Ag$_{6}$SnSO$_{8}$ (I4$_{1}$/amd, no. 141), -1% (110) biaxial strain by MACE-MPA-0 (machine-learned potential) => volume 15 Å³ per atom
PtSeO$_{4}$ (Cmcm, no. 63), at p = 5 GPa by LDA => volume 11 Å³ per atom
Ir$_{5}$CoAl$_{4}$ (P4/mmm, no. 123), +1% (001) biaxial strain by SOGGA11 => volume 14 Å³ per atom
TiVCr$_{2}$N$_{4}$ (Pm, no. 6) by PBEsol (remark: doubtful: it relaxed to a cell whose proportions differ from the given one's by over 8%) => volume 9 Å³ per atom
Ta$_{2}$CrS$_{6}$ (P-31m, no. 162) by rev-vdW-DF2 => volume 19 Å³ per atom
CoPd2NiSi4 (Pm) by PBEsol => volume 13 Å³ per atom
CI$_{4}$ (I-42m, no. 121) by r2SCAN+D3(BJ) => volume 37 Å³ per atom
Ti$_{3}$Ni$_{4}$ (I4/mmm, no. 139) by EAM (force field) (remark: doubtful: it relaxed to a cell whose proportions differ from the given one's by over 8%) => volume 14 Å³ per atom; vs measured: Ti3Ni4 (R-3): volume 13.03 Å³/atom (293 K, diffraction)